r2SCAN+U gives Na3VNF5 (P1) a crystal density of 2.83 g cm⁻³ and a formation energy with respect to competing phases of 69 meV per atom.
r2SCAN+rVV10 gives hexagonal Ge2Sb2Te5 (#164) a magnetic moment per atom of 0.00 Bohr magnetons per atom.
r2SCAN+U predicts that MoK3F6 (#14) (remark: the magnetic order is undecided) has a magnetic moment per atom of 0.30 Bohr magnetons per atom.
DFT-PBE gives ScYAg2O4 (#12) a magnetic moment per atom of 0.00 Bohr magnetons per atom.
DFT-r2SCAN predicts that CuGd3O6 (#36) has a mean atomic volume of 13.8 Å^3/atom.
DFT-PBE predicts that Ga12PtY4 (#229) has a crystal density of 7.12 g cm⁻³, a formation energy with respect to competing phases of -25 meV per atom, an E_coh per atom of 3.79 eV per atom and a total density of states (TDOS) at E_F of 0.19 per eV per atom.
r2SCAN+rVV10 gives Ca3LiCCl3 (#221) a computed minimum vertical gap between the valence and conduction bands of 0.11 eV.
DFT-r2SCAN predicts that BaSi7P10 (#1) has a computed minimum vertical gap between the valence and conduction bands of 1.12 eV.
DFT-r2SCAN gives Sn2RbCs (#15) a computed energy band gap of 1.30 eV.
DFT-HSE06 gives yavapaiite-type BaZrP2O8 a computed minimum vertical gap between the valence and conduction bands of 6.22 eV, a crystal density of 3.81 g cm⁻³ and a formation energy with respect to competing phases of -14 meV per atom.
an optimally tuned hybrid with spin-orbit coupling gives Ca2CdP2 (Cmc21) a computed energy band gap of 2.15 eV. In the lab, it shows an optical gap of 1.98 eV (at an unstated temperature, by optical measurements).
HSEsol gives Y2TlCsS4 (#10) a mean atomic volume of 26.8 Å^3/atom.
DFT-r2SCAN predicts that Mn3LiP2 (#115) has a crystal density of 4.16 g cm⁻³, a formation energy with respect to competing phases of 82 meV per atom, an E_coh per atom of 3.58 eV per atom and a total density of states (TDOS) at E_F of 0.25 per eV per atom.
DFT-r2SCAN gives Fe2KP4 (#139) a formation energy per atom of -0.33 eV per atom.
DFT-r2SCAN predicts that SnCr3C (#221) has a magnetic moment per atom of 0.00 Bohr magnetons per atom.
DFT-r2SCAN predicts that KVO2 (R-3m) has a crystal density of 4.16 g cm⁻³ and an E_coh per atom of 5.07 eV per atom.
DFT-r2SCAN gives Ag3Sb (#59) a computed energy band gap of 0.00 eV. Measurements on Ag3Sb (phase not stated) find a band gap of 0 eV (metallic, no gap).
r2SCAN+rVV10 gives CuZnMnVSe4 (I-4) a formation energy per atom of -0.69 eV per atom.
DFT-r2SCAN predicts that Nb3CsSe6 (#182) has a magnetic moment per atom of 0.00 Bohr magnetons per atom.
DFT-r2SCAN gives PbMgTe2O6 (#164) a computed energy band gap of 3.00 eV.
DFT-r2SCAN gives Pb2TlBa (#123) a magnetic moment per atom of 0.00 Bohr magnetons per atom.
r2SCAN+U gives Mn3MgNa2Cl11 (#8) a crystal density of 2.57 g cm⁻³ and a formation energy with respect to competing phases of 36 meV per atom.
DFT-PBE gives MnK2Br6 (#225) a maximum on-site magnetic moment of 2.94 μ_B, a magnetic polarization J of 0.00 T and an energy by which FM order is favored over the best competing order of -5.5 meV per magnetic atom.
DFT-r2SCAN gives Au2La (#191) a mean atomic volume of 24.3 Å^3/atom.
DFT-HSE06 predicts that LiNaSiF6 (#150) has a computed minimum vertical gap between the valence and conduction bands of 10.32 eV.
DFT-r2SCAN predicts that Be3CuRu2 (#164) (no spin) has a formation energy per atom of -0.24 eV per atom.
r2SCAN+U gives ReCrO4F2 (#1) a formation energy per atom of -2.24 eV per atom.
DFT-PBE predicts that SnRhLu (#189) has a mean atomic volume of 20.5 Å^3/atom.
r2SCAN+rVV10 predicts that LaCaAs (#129) has a formation energy per atom of -1.11 eV per atom.
DFT-r2SCAN predicts that SnPbCs (#1) has a formation energy per atom of -0.28 eV per atom.
r2SCAN+rVV10 gives Cs2FeSbSe4 (C2/m) a magnetic moment per atom of 0.00 Bohr magnetons per atom.
DFT-PBE predicts that PtP (#194) has a mean atomic volume of 16.1 Å^3/atom.